HISS predicts that an Y5CS5(100) slab (C2/m) (film 11.5 angstroms in thickness) has a computed energy gap of 0.00 eV. r2SCAN gives a Rh4Pt(110) slab (I4/m) (film 8.5 angstroms in thickness) a computed energy gap of 0.00 eV. WC gives the (110) surface of Ni2Cu (C2/c) (10.7 Å film) a computed energy gap of 0.00 eV. PBEsol gives a MgPdGa(100) slab (I4mm) (film 8.1 angstroms in thickness) a computed energy gap of 0.00 eV. HSE06 gives a Zr5RhZn4(110) slab (P4/mmm) (film 7.0 angstroms in thickness) a computed energy gap of 0.00 eV. HSE06 gives NaCuZnSnS4 (I-4) a computed energy gap of 1.78 eV. HISS predicts that the (101) surface of Zr3RuFe2 (P4/mmm) (12.0 Å film) has a computed energy gap of 0.00 eV. HSE06 gives the (010) surface of Cd2HgSe2Te (Cm) (8.8 Å film) a computed energy gap of 1.83 eV. r2SCAN gives an YPd2Ga(100) slab (Pnma) (film 3.6 angstroms in thickness) a computed energy gap of 0.00 eV. HSE06 gives an In5NAs3Sb(11-20) slab (R3m) (film 4.2 angstroms in thickness) a computed energy gap of 2.11 eV. CAM-B3LYP gives NaSbSe2 (C2/m) a computed energy gap of 3.57 eV. In experiments on NaSbSe2 (Fm-3m), the band gap is 1.3 eV (298 K, approximate). PBEsol+U gives a Li2NiO2(0001) slab (P-3m1) (film 9.9 angstroms in thickness) a computed energy gap of 2.65 eV. HSE12 gives a Zr2PdAl2(100) slab (P4/mbm) (film 16.2 angstroms in thickness) a computed energy gap of 0.00 eV. HSE06 gives Mg4Ag3Ga (P4/mmm) a computed energy gap of 0.00 eV. HSE06 gives Nb2TaMo6 (C2/m) a computed energy gap of 0.00 eV. HSE06 predicts that Ta2Ti3Pt3 (Cmmm) has a computed energy gap of 0.00 eV. optB88-vdW predicts that a Sc3GeN(100) slab (P4/mbm) (film 12.2 angstroms in thickness) has a computed energy gap of 0.00 eV. HSE06 predicts that scheelite LaNbO4 has a computed energy gap of 5.89 eV. In the lab, LaNbO4 (monoclinic fergusonite, C2/c) shows a band gap of 4.35 eV (powder, UV-vis diffuse reflectance). HISS gives the (110) surface of Y2FeIrGa4 (Amm2) (8.9 Å film) (remark: not the ground state) a computed energy gap of 0.00 eV. BLYP gives a Sc4IrCoNi2(11-20) slab (R-3m) (film 8.9 angstroms in thickness) a computed energy gap of 0.00 eV. HISS predicts that an YCuIn(10-10) slab (P-62m) (film 6.4 angstroms in thickness) has a computed energy gap of 0.00 eV. HSE06 gives a MnCo3B2(110) slab (Fmm2) (film 5.4 angstroms in thickness) a computed energy gap of 0.00 eV. sX-LDA predicts that the (100) surface of FrAsSe3 (P21) (19.8 Å film) has a computed energy gap of 1.13 eV. LDA gives Y4N2STeSe (Cm) a computed energy gap of 0.96 eV. r2SCAN predicts that a Ti2GaN(10-10) slab (P63/mmc) (film 5.2 angstroms in thickness) has a computed energy gap of 0.00 eV. HSE12s predicts that a MoCu5(110) slab (P4/mmm) (film 7.2 angstroms in thickness) has a computed energy gap of 0.00 eV. HSE06 predicts that a CaLa2Zn(110) slab (P4mm) (film 7.7 angstroms in thickness) has a computed energy gap of 0.00 eV. GW (G0W0@r2SCAN) predicts that Zn3Cd5Te8 (P1) has a computed energy gap of 1.78 eV. r2SCAN50 predicts that Sr3CoC3P3 (P63/m) has a computed energy gap of 2.19 eV. HSE06 gives Mg4SnSeS2Te2 (Pm) a computed energy gap of 1.09 eV. optB88-vdW predicts that an Y5PdIn4(101) slab (P4/mmm) (film 13.8 angstroms in thickness) has a computed energy gap of 0.00 eV. HSE12s predicts that a (0001) film of Sc3Zr (about 8 Å thick, with Hf for the outermost Sc) has a computed energy gap of 0.00 eV.